{"formula": "CuZnBS3", "sg": "Cc", "xc": "HSEsol", "computed VBM–CBM gap [eV]": 2.78}
{"formula": "Tl2Co3O11S2", "sg": "P321, trigonal", "xc": "r2SCAN meta-GGA", "largest atom-resolved magnetic moment [Bohr magnetons]": 2.64, "spontaneous magnetization [T]": 0.00, "energetic preference for ferromagnetism over the lowest-lying alternative ordering [meV per magnetic atom]": -111}
{"formula": "VFe3Li4O8", "sg": "P1, triclinic", "xc": "r2SCAN+U", "computed smallest direct band-gap energy Eg,dir [eV]": 1.52}
{"formula": "AlNi2Si", "sg": "I4/mmm, tetragonal", "xc": "DFT (PBE)", "enthalpy of formation [eV atom⁻¹]": -0.53}
{"formula": "MgAuC3N3", "sg": "P2_1/m, monoclinic", "xc": "r2SCAN meta-GGA", "average volume per atom [Å3/atom]": 16.4}
{"formula": "Ir2Si", "sg": "Fm-3m", "xc": "r2SCAN meta-GGA", "bulk modulus K [GPa]": 277}
{"formula": "vanadium dioxide (VO2)", "sg": "C2/m, monoclinic", "observed": "VO2 (P21/c): volume = 9.84 Å³/atom (diffraction)", "xc": "r2SCAN+U", "average volume per atom [Å3/atom]": 9.6}
{"formula": "Ga4Au3IrLa2", "sg": "P-4m2, tetragonal", "xc": "r2SCAN meta-GGA", "total magnetic moment per atom [Bohr magnetons per atom]": 0.00}
{"formula": "Pb12Ni2Ca3", "sg": "I4/mmm, tetragonal", "xc": "r2SCAN meta-GGA", "enthalpy of formation [eV atom⁻¹]": -0.22}
{"formula": "V2MnNaSe4", "sg": "R-3m, rhombohedral", "xc": "r2SCAN meta-GGA", "average volume per atom [Å3/atom]": 20.1}
{"formula": "VRbSe2", "sg": "Fddd, orthorhombic", "xc": "r2SCAN+rVV10", "total magnetic moment per atom [Bohr magnetons per atom]": 0.00}
{"formula": "chromium tantalate (CrTaO4)", "sg": "I4_1md, tetragonal", "xc": "r2SCAN+U", "enthalpy of formation [eV atom⁻¹]": -2.88}
{"formula": "LiAl(SO4)2", "sg": "Cm", "xc": "r2SCAN meta-GGA", "total magnetic moment per atom [Bohr magnetons per atom]": 0.00}
{"formula": "Th7Ce", "sg": "Fm-3m, cubic", "xc": "r2SCAN meta-GGA", "largest atom-resolved magnetic moment [Bohr magnetons]": 0.68, "spontaneous magnetization [T]": 0.03, "absolute DOS spin polarization at EF [%]": 13, "energetic preference for ferromagnetism over the lowest-lying alternative ordering [meV per magnetic atom]": 0.0}
{"formula": "Fe3Li2O5", "sg": "P1, triclinic", "case": "transition: Curie", "xc": "r2SCAN disordered spins, mean field", "MFA Curie temperature from disordered spin configurations [K]": 73}
{"formula": "NaLaO2", "sg": "P3m1", "xc": "r2SCAN meta-GGA", "computed smallest direct band-gap energy Eg,dir [eV]": 4.19}